DFT results

Compound	Symmetry	Functional	Result	expt.
RbLiHgSe2	I-4m2, No. 119	r²SCAN+rVV10	splitting of the top two valence bands 0.07 eV	-
RbCdScSe3	P21/m, No. 11	r²SCAN+rVV10 shifted to the HSE06 gap	n(0) 2.38; clamped-ion dielectric permittivity ε(∞) 5.66; RI at 589 nm 2.58; birefringence in the long-wavelength limit 0.191; 589 nm birefringence 0.300; photon energy at which the direct absorption coefficient reaches 1 μm⁻¹ 2.90 eV	-
Ba2RuIrGe2	P-4m2, No. 115	r²SCAN+rVV10	average interband dielectric loss factor ε″ over the 800–2500 nm band 16	-
Cu3OF5	P1, No. 1	DFT (r2SCAN)	bare plasma frequency ωpl 0.31 eV; rms band velocity at the Fermi level 0.82 ×10⁵ m/s; product of resistivity and mean free path 466 ×10⁻¹⁶ Ω m²; plasma frequency along the direction where it is lowest 0.17 eV; largest principal plasma frequency 0.48 eV; ρλ along the most favorable axis 214 ×10⁻¹⁶ Ω m²	-
Ba2Pd5As3	Ibam, No. 72	DFT (r2SCAN)	average Ba Bader charge 1.31 e; average Pd Bader charge -0.35 e; average As Bader charge -0.30 e	-
Ni2TiGa	P63/mmc	DFT (r2SCAN)	DOS at the Fermi level 0.28 per eV per atom	-
LaPd2ZnAl	I-4m2, No. 119	DFT (r2SCAN)	electric field gradient Vzz at Al -1.23 ×10²¹ V/m²; asymmetry parameter of the electric field gradient at Al 0.00; modulus of the aluminum nuclear quadrupole coupling e²Qq/h 4.35 MHz; maximum aluminum nuclear quadrupole resonance (NQR) frequency 1.30 MHz	-
KLuTe2	R-3m, No. 166	r²SCAN+SOC	r²SCAN bandgap including SOC 1.34 eV	-
LuBiSe3	R3m, No. 160	r²SCAN+rVV10	splitting of the top two valence bands 0.43 eV	-
Ti4SiC2S	P-6m2, No. 187	DFT (r2SCAN)	nearest-neighbour Ti–C distance 2.14 Å; nearest-neighbour Ti–S distance 2.48 Å; nearest-neighbour Ti–Si distance 2.69 Å	-
Ni5Ge3	Cmmm, No. 65	DFT (r2SCAN)	interband imaginary permittivity ε″ at 3 eV 10; interband imaginary permittivity ε″ at 5 eV 14	-
PbBiF5	P1, No. 1	DFT (r2SCAN)	r2SCAN gap without SOC 4.89 eV	-
CuMoO4	Cmcm, No. 63	r²SCAN+U	per-atom electron population of the occupied Cu(3d) states 9.1; VBM-referenced center of mass of the occupied Cu 3d partial DOS -3.19 eV; per-atom electron population of the occupied Mo(4d) states 3.4; VBM-referenced center of mass of the occupied Mo 4d partial DOS -3.96 eV; per-atom electron population of the occupied O(2p) states 4.8; VBM-referenced center of mass of the occupied O 2p partial DOS -2.62 eV	-
Li3NpO4	I4/mmm	DFT (r2SCAN)	mh* (ab plane) 3.0 mₑ	-
Y6Ir5Au	Immm, No. 71	DFT (r2SCAN)	yttrium 4d density of states at the Fermi energy per eV per yttrium atom 0.30; iridium 5d density of states at the Fermi energy per eV per iridium atom 0.37; gold 5d density of states at the Fermi energy per eV per gold atom 0.098	-
ZrCu7In5	Imm2, No. 44	DFT (r2SCAN)	volume-specific absorption cross-section σ_abs/V of a small sphere in H₂O (400–700 nm) 13 μm²/μm³; volume-specific absorption cross-section σ_abs/V of a small sphere in H₂O (700–1350 nm) 4.6 μm²/μm³	-
BaCuP2	Cmcm	DFT (r2SCAN)	interband imaginary permittivity ε″ at 0.5 eV 27; interband imaginary permittivity ε″ at 0.75 eV 22; interband imaginary permittivity ε″ at 1 eV 14; interband imaginary permittivity ε″ at 1.25 eV 7.9; interband imaginary permittivity ε″ at 1.5 eV 5.9; interband imaginary permittivity ε″ at 2 eV 6.1	-
Sc2IrO6	P42/mnm	DFT (r2SCAN)	net magnetization 0.00 Bohr magnetons per atom	-
La3AlSe2	Immm, No. 71	r²SCAN+rVV10	per-atom electron population of the occupied La(5d) states 2.1; centre of gravity of the occupied La 5d states with respect to the Fermi energy -2.35 eV; per-atom electron population of the occupied La(4f) states 0.1; centre of gravity of the occupied La 4f states with respect to the Fermi energy -2.04 eV; per-atom electron population of the occupied Al(3p) states 2.1; centre of gravity of the occupied Al 3p states with respect to the Fermi energy -0.79 eV	-
Y3NiIr2Al3	P-62m, No. 189	DFT (r2SCAN)	yttrium 4d density of states at the Fermi energy per eV per yttrium atom 0.66; nickel 3d density of states at the Fermi energy per eV per nickel atom 0.39; iridium 5d density of states at the Fermi energy per eV per iridium atom 0.44; aluminum 3p density of states at the Fermi energy per eV per aluminum atom 0.48	-
Tl4SnS4	P21/c, No. 14	r²SCAN+rVV10	cell volume per atom 28.2 Å^3/atom	volume 28.52 Å³/atom (293 K, diffraction)
Zr5Sn3P	P63/mcm, No. 193	DFT (r2SCAN)	interband imaginary permittivity ε″ at 3 eV 13; interband imaginary permittivity ε″ at 5 eV 12	-
V4AuSnC2	P-6m2	DFT (r2SCAN)	calculated band gap including spin-orbit coupling 0.00 eV	-
La2Pt6GaB	I4mm, No. 107	DFT (r2SCAN)	average interband dielectric loss factor ε″ over the 800–2500 nm band 35	-